Calculated properties

HSE06 hybrid DFT predicts that a neutral native Al interstitial (Al_i) in monoclinic Ga2AlP3 in Cm, #8 (supercell size: 36 atoms) has a calculated widest gap near the Fermi level of 1.266 eV and a calculated gap between filled and empty levels of 0.000 eV.

DFT (PBEsol) gives neutral Xe at an interstitial site (Xe_i) in monoclinic Rb2KYF6 in P21/c, #14 (supercell size: 40 atoms) a calculated widest gap near the Fermi level of 6.091 eV and a calculated gap between filled and empty levels of 6.091 eV.

Measurements on undoped SrTiO3 (I4/mcm) find a band gap of 3.2 eV (single crystal, 4.2 K, spectroscopic ellipsometry). DD-RSH-CAM predicts that a Se-on-Ti substitution (SeTi) in tetragonal SrTiO3 in I4/mcm, #140 (substituted fraction x = 1/8) has a calculated widest gap near the Fermi level of 2.830 eV and a calculated gap between filled and empty levels of 2.830 eV.

DFT-LDA gives Ga3AlP3As in Pm a calculated widest gap near the Fermi level of 1.123 eV and a calculated gap between filled and empty levels of 1.123 eV.

HSE06 hybrid DFT gives a neutral Ga-on-In antisite in ScInGa2N4 in R-3m (32-atom cell) a calculated widest gap near the Fermi level of 2.615 eV and a calculated gap between filled and empty levels of 2.615 eV.

HSE06 hybrid DFT predicts that a neutral Mg interstitial in Mg2Cd2Zn3S7 in P1 (28-atom cell) has a calculated widest gap near the Fermi level of 1.938 eV and a calculated gap between filled and empty levels of 1.938 eV.

HSE06 hybrid DFT gives an Al-on-Ga substitution (AlGa) (site 1 of 2) in rhombohedral InGa6P7 in R3, #146 (16.7% Al doping) a calculated widest gap near the Fermi level of 2.310 eV and a calculated gap between filled and empty levels of 2.310 eV.

HSE06 hybrid DFT gives a neutral vacant S site (VS) (site 2 of 7) in monoclinic Mg4Zn4S7Se in Pm, #6 (supercell size: 32 atoms) a calculated widest gap near the Fermi level of 1.889 eV and a calculated gap between filled and empty levels of 1.889 eV.

Experiment gives S (orthorhombic, Fddd) a band gap of 2.6 eV. RS-DDH predicts that orthorhombic S in P212121, #19 has a calculated widest gap near the Fermi level of 2.924 eV and a calculated gap between filled and empty levels of 2.924 eV.

r²SCAN+D3(BJ) predicts that a Li-on-Ag substitution (LiAg) in monoclinic AgNCO in P21/m, #11 (substituted fraction x = 1/8) has a calculated widest gap near the Fermi level of 3.418 eV and a calculated gap between filled and empty levels of 3.418 eV.

evGW@r²SCAN predicts that NbCl2I2 in Immm has a calculated widest gap near the Fermi level of 2.363 eV and a calculated gap between filled and empty levels of 2.363 eV.

HSE06 hybrid DFT predicts that Ti substituting for Lu (7-fold site) in Lu3TaO7 in C2221 (1 in 12) has a calculated widest gap near the Fermi level of 2.585 eV, a calculated gap between filled and empty levels of 2.585 eV, a net spin moment of the cell of 1 μB and a largest spin moment on one atom of 0.740 μB.